Simulation summary

When CdCu$_2$SiO$_2$Te$_2$ (C2) is calculated with HSE06 hybrid DFT, the calculated min. direct gap is 1.661 eV and the median of the energy distribution of optical transitions is 5.112 eV. We ran BEEF-vdW on rutile VO2 (P42/mnm) (spins up-down-up-down) and found that its density of electronic states g(E) within roughly 0.4 eV on either side of the Fermi level is 0.844 states/eV per atom. We ran PBEsol+D3(BJ) on C$_6$H$_8$O$_4$ (P1) (remark: doubtful) and found that its electron band mass is 2.69 mₑ. When ordered Mg$_{0.8}$Zn$_{0.2}$S$_{0.2}$Se$_{0.8}$ (P1) (uniaxial [001] strain of -2%) is calculated with HSE06 hybrid DFT, the calculated band gap is 3.45 eV. When CoCuNdP$_2$ (I-4m2) is calculated with DFT (PBEsol), the average volume per atom is 14.4 Å3/atom. We ran PET-OMat-S (machine-learned potential) on CuHg2GaSe4 (Ama2) and found that its G$_{VRH}$ is 19.44 GPa, its Hill-averaged Young's modulus is 51.50 GPa, its maximum zone-centre phonon frequency ω$_{max}$ of the modelled cell is 228.9 cm⁻¹, its energy relative to the I-4 ordering is 10.83 meV/atom, its polycrystalline Poisson's ratio ν (Hill average) is 0.324 and its longitudinal wave speed c$_L$ in a polycrystal is 3.338 km/s. We ran DFT (PBEsol) on In8As7Sb (P-4m2) (+3.6% biaxial strain in the (001) plane) and found that its average volume per atom is 29.8 Å3/atom. When Mo$_6$Nb$_5$Ta (Immm) (biaxial ε$_∥$ = -1.5%, (100) plane) is calculated with r2SCAN meta-GGA, the cell parameter a is 4.632 Å, the b is 6.346 Å, the unit cell dimension c is 13.44 Å, the density is 10.26 g/cm3, the average distance from each atom to its closest neighbor is 2.742 Å and the distance from tantalum to the closest atom in its first coordination shell is 2.750 Å. We ran optB88-vdW on PbSrTe$_2$ (P4/mmm) (keeping the CaPbTe$_2$ lattice) and found that its G$_{VRH}$ is 24.09 GPa, its Hill-averaged Young's modulus is 62.50 GPa, its elastic constant C$_{11}$ is 85.38 GPa, its elastic constant C$_{12}$ is 56.37 GPa and its elastic constant C$_{13}$ is 12.37 GPa. Measurements on HfSe2 (1T, P-3m1) find a smallest direct gap of 2.02 eV (reflectivity). We ran PBEsol0 on HfSe$_2$ (R-3m) and found that its calculated min. direct gap is 2.826 eV. We ran HSE06 hybrid DFT on Sn2TeO5 (P-421c) and found that its average volume per atom is 18.2 Å3/atom. We ran DFT (PBEsol) on Pt$_3$HfSi$_4$ (Pm) and found that its formation energy is -0.62 eV atom⁻¹. When Co$_3$Rh (P-6m2) is calculated with DFT (PBEsol), the average volume per atom is 11.4 Å3/atom. We ran SevenNet-l3i5 (machine-learned potential) on Pd$_7$Ti (Fm-3m) (at 3 gigapascals) and found that its longitudinal wave speed c$_L$ in a polycrystal is 5.173 km/s, its transverse sound velocity v$_t$ of the polycrystalline aggregate is 2.395 km/s and its Debye temperature from elastic wave velocities is 324.7 K. We ran r2SCAN meta-GGA on GaIn$_2$Sc$_9$N$_3$ (P-3m1) and found that its average volume per atom is 17.5 Å3/atom. When δ-Ni$_2$Al$_3$ ([1-100]–[0001] shear strain: +0.75%) is calculated with HSE06 hybrid DFT, the calculated band gap is 0.00 eV. When Ru$_7$Rh (P-6m2) (at 10 gigapascals) is calculated with WC, the density of electronic states g(E) within roughly 0.2 eV on either side of the Fermi level is 1.393 states/eV per atom. When GaNiSi$_2$O$_6$ (R3) (R3 ordering, 50% unlike pairs) is calculated with vdW-DF2 (remark: doubtful: it includes the strain energy of another functional's geometry), the configurational energy relative to the ordered R3 structure containing 100% unlike pairs is -142.6 meV/atom. When NiAs-type TiTe is calculated with HSE06 hybrid DFT, the density of electronic states g(E) within roughly 0.2 eV on either side of the Fermi level is 0.423 states/eV per atom and the mean Fermi velocity ⟨v$_F$⟩ is 2.741 10⁵ m/s. When AgAlS2 (Amm2) is calculated with r2SCAN meta-GGA, the formation energy is -0.75 eV atom⁻¹. When Zr$_2$La$_2$O$_7$ pyrochlore (biaxial ε$_∥$ = +2.4%, (111) plane) is calculated with RS-DDH, the calculated min. direct gap is 6.117 eV. When Pb5TaSb3O15 (P3m1) is calculated with HSE06 hybrid DFT, the calculated min. direct gap is 2.897 eV. When InAl$_3$PBi$_3$ (Pmm2) is calculated with r2SCAN meta-GGA (remark: doubtful: the result may have an error that comes from the set-up or the analysis), the average Al-site bond length (first coordination sphere) is 2.552 Å. When NiPdPt$_2$Co$_2$ (P4mm) (biaxial ε$_∥$ = +0.75%, (001) plane) is calculated with MACE-MPA-0 (machine-learned potential), the average volume per atom is 13.5 Å3/atom. We ran r2SCAN+D3(BJ) on C4H8N2O2Se (P-1) (remark: doubtful) and found that its orientationally averaged effective hole mass (harmonic average) is 3.661 mₑ. We ran OFR2 on ordered Ga$_{0.6}$Al$_{0.4}$P$_{0.8}$Sb$_{0.2}$ (Imm2) ((001)-plane biaxial strain: +4.5%, cell clamped out of plane) and found that its electron band mass is 0.10 mₑ. When GeS$_2$ (P3$_1$21) is calculated with WC, the electron band mass is 0.51 mₑ. We ran rVV10 on CH$_3$N$_3$O$_2$Se (P-1) (biaxial ε$_∥$ = +0.8%, (010) plane) and found that its orientationally averaged effective hole mass (harmonic average) is 3.720 mₑ, its E$_{strain}$ is 0.120 meV/atom and its direction-averaged in-plane stress σ$_{ip}$ (positive for tension) is 0.196 GPa. We ran GFN1-xTB (tight binding) on GeC (P3m1) (at 2 gigapascals) and found that its electron band mass is 0.37 mₑ. We ran AM05 on Ni$_7$VGe$_2$ (I4/mmm) (at 4 gigapascals) and found that its density of electronic states g(E) within roughly 0.2 eV on either side of the Fermi level is 0.417 states/eV per atom. We ran PET-MAD-S 1.6 (machine-learned potential) on GaRhIrSc$_3$ (I4/mmm) and found that its G$_{VRH}$ is 44.15 GPa, its Hill-averaged Young's modulus is 117.8 GPa, its elastic constant C$_{11}$ is 190.6 GPa, its elastic constant C$_{12}$ is 61.76 GPa, its elastic constant C$_{13}$ is 103.0 GPa and its elastic constant C$_{33}$ is 144.4 GPa. We ran DFT (PBEsol) on ordered MnIr$_2$Ga$_{0.5}$Al$_{0.5}$ (P4/mmm) and found that its bulk elastic modulus is 254 GPa.